DFT results

[HLE17] cubic AlIrOsZr (space group F4̄3m, cubic): calculated bandgap = 0.00 eV
[r2SCAN] trigonal Ga₂PAs (space group P3m1, trigonal): calculated bandgap = 1.21 eV; vs lab value: Ga2PAs (alloy, F-43m): band gap = 2.0 eV (300 K)
[PBEsol] orthorhombic Si₂CGe (space group Fmm2, orthorhombic), -2.4% uniaxial strain along [001], other dimensions held: calculated bandgap = 0.00 eV
[HSEsol] CsCl-type RhMn, +0.8% biaxial strain in the (110) plane: calculated bandgap = 0.00 eV
[N12-SX] monoclinic WZn₂O₄ (space group C2/c, monoclinic): calculated bandgap = 2.02 eV
[HSE06] tetragonal Pb₃BaO₄ (space group I4mm, tetragonal): calculated bandgap = 2.77 eV
[GW (G0W0@PBE)] rock-salt BaTe (space group Fm-3m), at 2 GPa: calculated bandgap = 2.30 eV
[HISS] orthorhombic BSeCl (space group Amm2, orthorhombic), +2% uniaxial strain along [010], other dimensions held: calculated bandgap = 3.38 eV
[HSE06] rhombohedral CaSrO₂ (space group R3̄m, rhombohedral): calculated bandgap = 4.89 eV
[PBEsol] tetragonal Al₂Ga₃YN₆ (space group P4̄m2, tetragonal), on the lattice of ScGa3Al2N6: calculated bandgap = 1.79 eV
[PBEsol] antiperovskite SnSr₃O: calculated bandgap = 0.00 eV
[PBEsol] BeCN2 (space group I-42d): calculated bandgap = 4.29 eV
[AM05] rhombohedral BiCaO₃ (space group R3, rhombohedral): calculated bandgap = 1.93 eV
[HSE06] tetragonal InCuBe₂S₄ (space group I4̄2m, tetragonal), on the lattice of Be2CuGaS4: calculated bandgap = 3.18 eV
[optPBE-vdW] tetragonal ZnCdGe₂As₄ (space group I4̄, tetragonal): calculated bandgap = 0.00 eV
[r2SCAN] AlP (space group P42/mnm), -1.5% uniaxial strain along [001]: calculated bandgap = 2.13 eV; vs lab value: unstrained AlP (phase not stated): band gap = 2.5 eV (rounded value)